Calculated properties

According to DFT (LDA), tetragonal HfMo₄N₄ (space group I4/m) has a near-Fermi-level density of states (DOS, window half-width ≈ 0.2 eV) of 0.469 states/eV per atom.
Experimentally, unstrained Bi2O2Te (tetragonal layered, I4/mmm) has a = 3.98, c = 12.7 Å. According to hybrid DFT (HSE06), tetragonal Bi₂O₂Te (space group I4/mmm) (+1% [110] uniaxial strain) has a lattice constant a of 3.986 Å, a c of 12.68 Å, a mass per unit volume of 9.519 g/cm³, a mean NN distance of 2.551 Å, a d_min(O–first shell) of 2.335 Å and a longest O–X distance (X = first-shell neighbor) of 2.335 Å.
According to DFT (r2SCAN), cubic Cl₆GaY (space group Fm3̄m) has a B0 of 45 GPa.
According to SevenNet-l3i5 (machine-learned potential), GdMn2Si2 (space group I4/mmm) (+1.6% biaxial strain in the (001) plane, other dimensions held) has a strain energy per atom of 7.291 meV atom⁻¹ and an avg. in-plane stress (+ = tension) of 4.422 GPa.
In the lab, unstrained Se2Si (bulk chain structure of edge-sharing tetrahedra, Ibam) shows a highest zone-centre phonon of 515 cm⁻¹ (Raman). According to DFT (LDA), orthorhombic Se₂Si (biaxial ε∥ = -3%, (001) plane) (remark: without LO-TO splitting) has a highest optical phonon frequency at Γ of 500 1/cm.
Measurements on unstrained As2SnZn (chalcopyrite, I-42d) find a band gap of 0.73 eV (300 K). At the DFT (r2SCAN) level, chalcopyrite As₂SnZn (biaxial ε∥ = -0.75%, (001) plane) shows a calculated lowest direct band-gap energy E_dir of 0.332 eV.
According to DFT (PBEsol), trigonal Ag₂Ga₂ScSr (space group P3̄m1) (+2.25% [0001] uniaxial strain, lateral dimensions fixed) has a near-Fermi-level density of states (DOS, window half-width ≈ 0.2 eV) of 0.530 states/eV per atom, a strain energy per atom of 2.999 meV atom⁻¹ and a uniaxial normal stress (compression negative) of 1.947 GPa.
According to hybrid DFT (HSE06), cubic Ir₃Ru (space group Pm3̄m) (in the unit cell of FeIr₃) has a near-Fermi-level density of states (DOS, window half-width ≈ 0.2 eV) of 0.626 states/eV per atom.
At the DFT (LDA) level, orthorhombic AgC₄P₃ (space group Ima2) (remark: doubtful: it includes the strain energy of another functional's geometry) shows a ΔEf of 1.04 eV atom⁻¹.
At the MN12-L level, B8 MgTe shows a hole eff. mass (directional harmonic avg.) of 0.410 m_e.
At the PET-OMat-S (machine-learned potential) level, MnCo2Ni9 (space group P4/mmm) shows a volume per atom of 11.0 Å3/atom.
According to PBEsol+SOC, cubic FeIr₂Zn (space group Fm3̄m) has a near-Fermi-level density of states (DOS, window half-width ≈ 0.2 eV) of 0.560 states/eV per atom, a maximum local spin moment of 3.030 μB and a maximum absolute m_orb over all atomic sites of 0.109 μB.
According to hybrid DFT (HSE06), triclinic Br₂CuFeI₂ (space group P1) ((010)-plane biaxial strain: +2%, cell clamped out of plane) has a mean NN distance of 2.454 Å, a d_min(Br–first shell) of 2.364 Å and a longest Br–X distance (X = first-shell neighbor) of 2.508 Å.
At the PET-OMat-S (machine-learned potential) level, monoclinic AsCu₃SSe₃ (space group Cm) (remark: without LO-TO splitting) shows a highest optical phonon frequency at Γ of 283 1/cm.
At the hybrid DFT (HSE06) level, tetragonal BaEu₄Y₄ (space group I4/mmm) shows a calculated bandgap energy of 0.00 eV.
At the DFT (r2SCAN) level, orthorhombic NbRh₆TiTl₄ (space group Cmmm) shows a volume per atom of 17.2 Å3/atom.
Measurements on O2Si (quartz, P3121) find a refractive index of 1.54 (at 633 nm) and a size of the birefringence of 0.009 (approximate value). Measurements on O2Si (α-quartz, P3121) find an electronic permittivity of 2.4. According to DFT (PBEsol), tetragonal O₂Si (space group I4₁/amd) has a lowest Γ-point phonon frequency excluding acoustic modes (imaginary reported as negative) of 339.5 1/cm, a mean electronic dielectric constant ε∞ of 3.256, a mean long-wavelength refractive index of 1.804 and a Δn (ne − no) of 0.018.
According to HISS, tetragonal Ce₂O₂Te (space group I4/mmm) has a total magnetic moment per atom of 0.40 μB per atom.
According to DFT (PBEsol), monoclinic AsBiRh₂S₂ (space group P2₁) (remark: without LO-TO splitting) has a highest optical phonon frequency at Γ of 365 1/cm.
At the DFT (PBEsol) level, orthorhombic Ni₃Ti (space group Pmmn) (pressurized to 5 GPa) (remark: doubtful: the average over energy may be far from the value at the Fermi level itself, and can even change the other way) shows a near-Fermi-level density of states (DOS, window half-width ≈ 0.2 eV) of 0.476 states/eV per atom.
At the PET-OMat-S (machine-learned potential) level, tetragonal PdPtSn₄ (space group P4/mmm) shows a lowest Γ-point phonon frequency excluding acoustic modes (imaginary reported as negative) of 37.14 1/cm.
At the DFT (PBEsol) level, tetragonal Al₂CuPTe₂ (space group I4̄m2) shows a volume per atom of 24.6 Å3/atom.
At the TM level, trigonal MoO₆V₂ (space group P3̄1m) (biaxial ε∥ = +2.4%, (0001) plane) shows a near-Fermi-level density of states (DOS, window half-width ≈ 0.2 eV) of 0.322 states/eV per atom, a spin polarization around the Fermi energy of 98.48 % and a maximum local spin moment of 1.420 μB.
At the hybrid DFT (HSE06) level, orthorhombic Cu₅In₂ (space group Cccm) shows a near-Fermi-level density of states (DOS, window half-width ≈ 0.4 eV) of 0.248 states/eV per atom.